First-principles data

| Crystal | Space group | Functional | ΔE_f [eV atom⁻¹] | expt. |
|---|---|---|---|---|
| Zn4Te3Se | I-42m, no. 121 | r²SCAN | -0.63 | - |
| W9Si | P4/nmm, no. 129 | r²SCAN | -0.05 | - |
| Sr2IrO3 | Immm, no. 71 | r²SCAN | -2.20 | - |
| AlMo4N5 | Cm | r²SCAN | -0.54 | - |
| half-Heusler ScAgC | - | r²SCAN | 0.06 | - |
| CrIr | P-6m2 | r²SCAN | -0.14 | - |
| Cr3SiTe4 | Cmmm, no. 65 | r²SCAN | -0.14 | - |
| AlCrGeSe5 | R3m, no. 160 | r2SCAN+rVV10 | -0.62 | - |
| Li4Mn3Sn2O9 | P63cm, no. 185 | HSE06 | -1.88 | - |
| LiCuBe4 | F-43m, no. 216 | r²SCAN | -0.07 | - |
| PbPtS3 | Pnma, no. 62 | r2SCAN+rVV10 | -0.51 | - |
| AgPd2S3 | P-3m1, no. 164 | r²SCAN | -0.32 | - |
| Zr2Mo2Si | P4/nmm, no. 129 | r²SCAN | -0.22 | - |
| Li2CuO2 | C2/m, no. 12 | HSE06 | -1.46 | Li2CuO2 (Immm): formation enthalpy -780.6 kJ/mol (powder, 298 K, HCl solution calorimetry at room temperature) |
| TiNbSn2 | Pmm2, no. 25 | r²SCAN | -0.25 | - |
| SrIr2O5 | Pbcm | r²SCAN | -1.47 | - |